Calculated properties

SnInAu2Ni in P3m1, #156, under an applied pressure of 1.5 GPa by PET-MAD-S 1.6 (machine-learned potential) => V/N 19.4 Å³ per atom
InSc3O6 in Cm, +1.2% biaxial strain in the (010) plane by PBE => V/N 12.8 Å³ per atom
GaBSb2 in P-4m2, #115, under an applied pressure of 4 GPa by revPBE+D3(BJ) => V/N 21.6 Å³ per atom
HfTiCN in R-3m, #166, under uniaxial strain of +1% in the [11-20] direction by PET-OMAD-S (machine-learned potential) => V/N 10.8 Å³ per atom
cuprite dicopper oxide, under biaxial strain of +1.6% in the (110) plane by rigid-ion Morse (force field) => V/N 13.1 Å³ per atom; vs expt.: unstrained Cu2O (Pn-3m): volume = 12.97 Å³/atom (diffraction)
ZrHfN2 in R-3m, #166, under biaxial strain of -0.75% in the (0001) plane by PBEsol => V/N 11.5 Å³ per atom
HgZr2N2 in P4mm, #99 by PBEsol => V/N 18.5 Å³ per atom
hexagonal gallium(III) phosphide by PET-MAD-S 1.6 (machine-learned potential) => V/N 20.2 Å³ per atom; vs expt.: GaP (F-43m): volume = 20.24 Å³/atom (diffraction)
HZO (HfZrO4) in P-4m2, #115, under an applied pressure of 3 GPa by vdW-DF => V/N 11.6 Å³ per atom
BiKGe2P4 in I-4, #82 by PET-OMat-S (machine-learned potential) => V/N 25.1 Å³ per atom
Hf3SiO8 in Immm, #71, under biaxial strain of -2.25% in the (100) plane by r2SCAN => V/N 10.8 Å³ per atom
HfZrNb2O8 in Pmm2, +0.5% biaxial strain in the (001) plane by PW91 => V/N 11.2 Å³ per atom
Al4GaP5 in Imm2, #44 by PBEsol => V/N 20.4 Å³ per atom
Ir2Mn3Cr3 in P-6m2, #187 by LDA => V/N 11.4 Å³ per atom
aluminum nitride (AlN) in P63/mmc, #194 by LDA => V/N 14.4 Å³ per atom; vs expt.: AlN (P63mc): volume = 10.43 Å³/atom (diffraction)
Cr7SrO12 in Im-3, #204 by PBE+U => V/N 10.6 Å³ per atom
AlB3N4 in Imm2, #44, under an applied pressure of 2 GPa by GFN1-xTB (tight binding) => V/N 10.2 Å³ per atom
cubic lead titanium oxide in Pm-3m, #221 by PBEsol => V/N 12.1 Å³ per atom; vs expt.: PbTiO3 (P4mm): volume = 12.62 Å³/atom (298 K, diffraction)
SnSi in Pmma, Pmm2 order with 50% unlike pairs by PET-OMat-S (machine-learned potential) => V/N 27.7 Å³ per atom
triiron silicide (Fe3Si) in Fm-3m, #225 by PBEsol => V/N 10.6 Å³ per atom; vs expt.: volume = 11.24 Å³/atom (diffraction)
NbWGeSi3 in Cm by LAK => V/N 14.6 Å³ per atom
Ir8GeSi7 in R3, #146 by PBEsol => V/N 13.4 Å³ per atom
cinnabar mercuric telluride by LDA (remark: doubtful: it relaxed to a cell whose proportions differ from the given one's by over 8%) => V/N 26.6 Å³ per atom; vs expt.: HgTe (F-43m): volume = 33.70 Å³/atom (diffraction)
PbEuSiO4 in P212121, #19 by PBE+U => V/N 15.2 Å³ per atom